Calculated properties

InGaTe2H2 [Pmm2]; PBEsol; formation energy per atom: 0.13 eV/atom
Ti3Zn [Pm-3m], on the lattice of Ti3Ag; PBEsol; total DOS at the Fermi energy: 1.069 states/eV per atom; mean Fermi velocity ⟨vF⟩: 1.808 10⁵ m/s
VNb2TaO8 [Cmm2]; r2SCAN; V/N: 11.6 Å³/atom
TiV2 [Fd-3m]; MEAM (force field); V/N: 15.0 Å³/atom
KTiSe2 [R3m], ε_biax = -4.5% in the (0001) plane; PET-OMat-S (machine-learned potential); elastic strain energy: 27.44 meV atom⁻¹; ⟨σ∥⟩ (tension positive): -4.010 GPa
Ga5InN6 [R3]; GFN1-xTB (tight binding); V/N: 13.6 Å³/atom
Cs3Na3O2Br2 [Fmmm]; SevenNet-0+D3(BJ) (machine-learned potential); bulk modulus: 23 GPa
Pb4SnSe5 [I4/mmm]; SevenNet-l3i5 (machine-learned potential) (remark: without LO-TO splitting); highest Γ-point phonon frequency: 134 cm⁻¹ [experiment: Pb0.8Sn0.2Se (alloy, Fm-3m): highest zone-centre phonon 49 cm⁻¹ (film, 300 K, infrared reflectance)]
Sc3YGaN5 [R3m]; WC (remark: doubtful: it includes the strain energy of another functional's geometry); formation energy per atom: -1.83 eV/atom
SnBi2Te4 [R-3m]; LDA; V/N: 32.5 Å³/atom
ordered Cd0.25Mg0.75Se [Amm2]; HSE06@PBE; theoretical bandgap energy: 2.79 eV
B2 AuMg, under uniaxial strain of +2.4% in the [001] direction; PBEsol; density of states N(E) averaged over approximately EF ± 0.2 eV: 0.288 states/eV per atom; mean Fermi velocity ⟨vF⟩: 13.35 10⁵ m/s
Cd3SSe2 [P-3m1]; PBEsol (remark: doubtful); density of states N(E) averaged over approximately EF ± 0.2 eV: 0.256 states/eV per atom
TeO2Se [P4/mmm]; PBE; volumetric mass density: 4.622 g/cm3; mean NN distance: 2.167 angstrom; lattice constant a: 3.908 angstrom; lattice parameter c: 5.612 angstrom; mean distance between the tellurium site and the 4 closest atoms: 1.954 angstrom
TiSiC2 [P3m1]; RPBE (remark: doubtful); average electron effective mass: 1.06 m0
fcc Co; PW91; net magnetization: 1.65 Bohr magnetons per atom [experiment: saturation moment per atom 1.7 μB (close-packed cubic)]
ordered SnS0.75Se1.25 [Cm]; PBEsol+D3(BJ) (remark: doubtful: it includes the strain energy of another functional's geometry); formation energy per atom: -0.45 eV/atom
Li2TaSbO6 [R3], ε_biax = +2.4% in the (11-20) plane; RPBE (remark: doubtful); average electron effective mass: 0.65 m0
CdZn3O4 [I-42m]; MACE-MPA-0 (machine-learned potential); elastic stiffness coefficient c44: 52.91 GPa; Poisson's ratio (Voigt–Reuss–Hill average): 0.370; polycrystalline P-wave velocity: 5.289 km/s; isotropic aggregate VS: 2.403 km/s; Debye temperature from elastic wave velocities: 339.4 K
Ge4S2SeTe [Pm], ε_biax = -1% in the (001) plane; rev-vdW-DF2; V/N: 23.1 Å³/atom
Ge [P4_32_12]; PBEsol; theoretical bandgap energy: 0.38 eV
ordered In0.25Al0.75N [Cm], under uniaxial strain of -1% in the [001] direction; PBEsol; average electron effective mass: 0.24 m0
alpha-quartz SiO2 [P3_221], ε_biax = +2.4% in the (0001) plane; PET-MAD-S 1.6 (machine-learned potential); V/N: 13.2 Å³/atom [experiment: unstrained SiO2 (P3221): volume 12.55 Å³/atom (diffraction)]
bct In; PBE; V/N: 27.4 Å³/atom [experiment: volume 25.49 Å³/atom (diffraction)]